Simulation summary

half-Heusler HfPtGe (F-43m, No. 216) was studied in LDA (VWN), where its theoretical smallest direct gap equals 1.189 eV.

hexagonal LaCl₃ (P6₃/m, No. 176) (+1.2% isotropic strain within the (0001) plane) was studied in DFT-PBEsol, where its theoretical smallest direct gap equals 3.794 eV. In the lab, unstrained LaCl3 (P63/m) shows a band gap of 7.0 eV.

Sr₂BiAsO₆ (I4/m, No. 87) (-4.5% isotropic strain within the (001) plane) was studied in HSE06@PBE, where its theoretical smallest direct gap equals 3.725 eV.

Within GW (G₀W₀@PBE), hexagonal WO₃ (P6/mmm, No. 191) is found to have a theoretical smallest direct gap of 1.960 eV. Experiment gives WO3 (P21/c) a smallest direct gap of 3.5 eV (direct optical gap, photoelectrochemical).

10H-SiC (P3m1, No. 156) (at 10 GPa) was studied in DFT-r2SCAN, where its theoretical smallest direct gap equals 3.563 eV. In the lab, SiC (3C, F-43m) at ambient pressure shows a smallest direct gap of 6.0 eV (298 K).

Within DFT-HSE06, HfV₂O₇ (Pa-3, No. 205) (+0.8% isotropic strain within the (111) plane) is found to have a theoretical smallest direct gap of 4.062 eV.

Mg4Zn3O7 (Cm) was studied in HSE06@PBE, where its theoretical smallest direct gap equals 4.480 eV.

Within revPBE+D3(BJ), Li2Zn3Te4 (P-43m) (-1.6% biaxial strain in the (111) plane) is found to have a theoretical smallest direct gap of 1.744 eV.

WMoTe₄ (P-6m2, No. 187) ((0001)-plane biaxial strain: +4.5%, cell clamped out of plane) was studied in rev-vdW-DF2, where its theoretical smallest direct gap equals 0.635 eV.

InAl₄Sb₅ (Cm, No. 8) was studied in DFT-r2SCAN, where its theoretical smallest direct gap equals 1.524 eV.

Within DFT-PBE, GeHfN2 (R-3m) is found to have a theoretical smallest direct gap of 1.072 eV.

Within DFT-HSE06, Sr₃HfZr₂O₉ (P4/mmm, No. 123) is found to have a theoretical smallest direct gap of 5.340 eV.